r2SCAN+D3(BJ) run on TaPI in P6̄m2, P-6m2 order with 5% unlike pairs finished: volume = 23.4 Å^3/atom
PBE+D3(BJ) run on trigonal Te in P3121, -1.5% biaxial strain in the (0001) plane (remark: without LO-TO splitting) finished: highest optical phonon frequency at Γ = 123 1/cm [measured: unstrained Te (P3121): highest zone-centre phonon 141.2 cm⁻¹ (powder, Raman)]
PBE run on TiV₂NbO₈ in Cmmm, -1% uniaxial strain along [100] finished: N(E) within ~0.4 eV of EF = 0.452 states/eV per atom, spin polarization ratio near the Fermi energy = 92.28 %, maximum site-projected spin moment = 1.353 μ_B, energy relative to the unstrained structure = 1.537 meV per atom, uniaxial stress (tension positive) = -4.334 GPa
GLLB-SC run on BaSrHf2O6 in P4/mmm, +2% uniaxial strain along [001] (remark: doubtful) finished: harmonic mean of the directional hole effective masses = 1.521 m₀
Stillinger-Weber (force field) run on Hg₆SeS₂Te₃ in P31m, -2.25% biaxial strain in the (10-10) plane, other dimensions held finished: energy relative to the unstrained structure = 10.57 meV per atom, mean in-plane stress σ∥ (positive = tensile) = -2.638 GPa
PBEsol run on ZnB₂CSi in Pmn2₁, at 1.5 GPa finished: N(E) within ~0.2 eV of EF = 0.196 states/eV per atom
PBEsol run on ordered Li₄Si₀.₅Ge₀.₅O₄ in Amm2, +1% uniaxial strain along [010] finished: calculated band-gap energy = 4.32 eV
SevenNet-l3i5 (machine-learned potential) run on Ba3Mn2O8 in R-3m, +1% uniaxial strain along [0001] finished: volume = 16.4 Å^3/atom [measured: unstrained Ba3Mn2O8 (R-3m): volume 15.53 Å³/atom (295 K, diffraction)]
PBE run on GeBi₂S₂Te₂ in I4̄m2, at 2 GPa finished: volume change = -4.019 %
r2SCAN run on Al₂NP in P3m1, +2.25% shear strain between [0001] and [1-100] finished: calculated band-gap energy = 0.00 eV
PET-OMAD-S (machine-learned potential) run on Cs4WTeO6 in P3 (remark: without LO-TO splitting) finished: highest optical phonon frequency at Γ = 883 1/cm
GFN1-xTB (tight binding) run on AlB₃N₄ in Imm2, at 1 GPa (remark: doubtful: it relaxed to a cell whose proportions differ from the given one's by over 8%) finished: harmonic mean of the directional hole effective masses = 1.346 m₀
PBEsol run on ordered Sc₀.₂₅In₀.₂₅Al₀.₅N in P2/m finished: isotropic shear modulus μ (Hill approximation) = 146.6 GPa, Hill-averaged Young's modulus = 360.7 GPa
PET-OMat-S (machine-learned potential) run on Li₂InSb in P4/mmm, +0.8% biaxial strain in the (001) plane finished: volume = 20.7 Å^3/atom
PET-OMat-S+D3(BJ) (machine-learned potential) run on Na₃AlP₂ in C2/c, -4.5% biaxial strain in the (001) plane finished: volume = 19.9 Å^3/atom [measured: unstrained Na3AlP2 (Ibam): volume 22.63 Å³/atom (diffraction)]
PBE run on ordered Hf₀.₅Zr₀.₅O₂ in R3̄m finished: calculated band-gap energy = 3.43 eV
MACE-MPA-0 (machine-learned potential) run on AlGaN2 in P3m1 finished: ΔEf = -0.99 eV atom⁻¹
LDA run on ordered SnS₀.₆Se₁.₄ in P3m1 finished: volume = 23.8 Å^3/atom
PBE+D3(BJ) run on S in P3₁21 finished: theoretical density = 2.234 g/cm³, mean NN distance = 2.077 Å, unit cell dimension c = 4.410 Å, mean distance between the sulfur site and the 2 closest atoms = 2.077 Å [measured: S (octahedral (orthorhombic), Fddd): density 2.07 g/cm³ (273 K)]
PBE run on AgTaO3 in Pm-3m, on the lattice of KTaO3 finished: harmonic mean of the directional hole effective masses = 1.696 m₀
PBE+U run on SrBi2Mn2O8 in R-3 finished: maximum site-projected spin moment = 3.020 μ_B
PBE0@PBE run on ordered MoS₁.₅Se₀.₅, two-dimensional (2D) nanosheet (remark: doubtful) finished: ionisation energy = 6.03 eV
r2SCAN+D4 run on Al2Ga2P3As in Pm finished: calculated direct gap Eg,dir = 1.739 eV
PBEsol run on Y₂HfSiO₇ in Cm finished: average electron effective mass = 0.47 m₀